DFT results

compound & symmetry & case & method & remark & calculated bandgap [eV] & measured \\
\hline
BaSrHf2O6 & P4/mmm & - & GLLB-SC & - & 6.71 & - \\
sodium gallium aluminum oxide (Na$_{2}$GaAlO$_{4}$) & C2/m & - & RPBE & - & 3.44 & - \\
LiAlSi$_{2}$N$_{4}$ & I-4 & - & HSE06@PBE & - & 4.62 & - \\
TiGeO$_{4}$ & P2$_{1}$/c & -3% strain applied along the [100] axis & HSEsol & - & 3.22 & - \\
yttrium silver oxide (YAgO$_{2}$) & P6$_{3}$/mmc & +2.4% equibiaxial strain in (0001) & HSE06@PBE & - & 3.80 & - \\
hexagonal dilithium peroxide & P6$_{3}$/mmc & -0.5% strain applied along the [11-20] axis & GGA-PBEsol & - & 2.10 & unstrained LiO (P63/mmc): optical gap 3.0 eV (powder, 295 K, UV/Vis diffuse reflectance) \\
NaCl-type tin(II) selenide & - & - & vdW-DF2 & - & 0.25 & SnSe (Pnma): band gap 0.92 eV (single crystal, grown by chemical vapour transport) \\
ordered Zr$_{0.5}$Ti$_{0.5}$Se$_{2}$ & - & 2D sheet, strained -0.5% along both in-plane axes & GGA-PBEsol & - & 0.00 & - \\
CsCu2Br3 & Cmcm & - & GLLB-SC & - & 3.72 & optical gap 3.89 eV (powder, photoluminescence excitation peak at room temperature) \\
cubic spinel zinc indate & - & - & HSE & - & 2.93 & - \\
antimony monophosphide & - & 2D sheet & HSE06@PBE & doubtful: the step to a band edge, which was taken from another method's bands, may not hold here & 0.70 & - \\
tungsten titanium oxide (WTiO$_{4}$) & Cmmm & shear strain of +3% between the [010] and [100] directions & GGA-PBE & - & 0.00 & - \\